ordered Ba0.25Sr0.5Ca0.25MgCd2Co (space group I4/mmm) by r²SCAN -> formation energy 0.06 eV/atom
Bi3SbSeTe5 (space group R3m) by B1WC -> computed smallest direct gap 0.910 eV
scandium cobalt carbide ScCoC (space group P42/mmc), spins alternating (100) planes by r²SCAN (remark: doubtful: it includes the strain energy of another functional's geometry) -> energy relative to the ferromagnetic start -20.37 meV per Co atom
C8H5ClN4 (space group P-1), +0.5% biaxial strain in the (001) plane by r²SCAN+D3(BJ) -> volume 11.1 Å³/atom [observed: unstrained C8H5ClN4 (P-1): volume = 11.48 Å³/atom (187 K, diffraction)]
Ag2Au6InSb (space group C2) by HISS -> density of states within about 0.2 eV of the Fermi level 0.205 states/eV per atom
IrCu11 (space group P-62m) by r²SCAN -> volume 11.8 Å³/atom
Ta-Nb-Ga compound Ta2NbGa2 (space group P4/mbm) by PET-OMat-S (machine-learned potential) -> formation energy -0.27 eV/atom
ordered Ba0.5Ca1.5ZnNAs (space group Pm) by PET-OMat-S (machine-learned potential) (remark: without LO-TO splitting) -> highest zone-center phonon 588 cm-1
Mo-Co compound MoCo5 (space group Cmmm) by r²SCAN -> formation energy 0.14 eV/atom
Hf4ScGaN2 (space group P-6m2), -1% uniaxial strain along [1-100] by r²SCAN -> lattice constant a 3.200 Å, lattice constant c 14.67 Å, density 10.87 g/cm³, mean distance to the nearest neighbour 2.426 Å, shortest distance from Hf to its first shell of neighbours 2.209 Å, longest distance from Hf to its first shell of neighbours 2.271 Å
Ba-Pd-Ag compound Ba2Pd2Ag (space group C2/c), on the lattice of Sr2Pd2Ag by GGA-PBEsol -> computed band gap 0.00 eV
yttrium scandium oxide YScO4 (space group Cm), -1% biaxial strain in the (001) plane by GGA-PBEsol -> volume 11.4 Å³/atom
wurtzite cadmium oxide, -2% uniaxial strain along [11-20] by LDA -> energy relative to the unstrained cell 0.845 meV/atom, uniaxial stress, positive in tension -0.880 GPa
C11H8BrN3O (space group P-1), at 1 GPa by rev-vdW-DF2 (remark: doubtful) -> hole mass (harmonic mean over directions) 2.289 m_e
titanium niobium carbide TiNb4C4 (space group I4/m) by vdW-DF-C09 -> density of states within about 0.2 eV of the Fermi level 0.481 states/eV per atom
CCl4 (carbon tetrachloride) (space group Fdd2) by HSE06+D3 -> computed band gap 6.18 eV
ZrSi2 (zirconium disilicide) (space group P6422) by WC -> density of states within about 0.2 eV of the Fermi level 0.459 states/eV per atom
Ba2AcLaO4I2 (space group Cm) by HSE -> volume 27.1 Å³/atom
SbAs3Se6 (space group P21/m), +1.6% uniaxial strain along [100] by MN15 -> computed smallest direct gap 2.525 eV
Zr2MoSiC4 (space group P3m1) by r²SCAN -> volume 14.0 Å³/atom
Mg3BN3 (magnesium boron nitride) (space group P4/mmm), +1.5% biaxial strain in the (100) plane by SOGGA11 -> energy relative to the unstrained cell 4.287 meV/atom, mean in-plane stress, positive in tension 4.374 GPa
titanium indium lead nitride Ti4InPbN2 (space group P-6m2), -1.2% biaxial strain in the (0001) plane by LDA -> density of states within about 0.2 eV of the Fermi level 0.704 states/eV per atom
ordered Mg0.5Cd0.5Te0.25Se0.75 (space group Fmm2) by PET-OMAD-S (machine-learned potential) -> volume 28.7 Å³/atom
C16H20S2 (space group P-1) by r²SCAN+D3(BJ) -> formation energy -0.12 eV/atom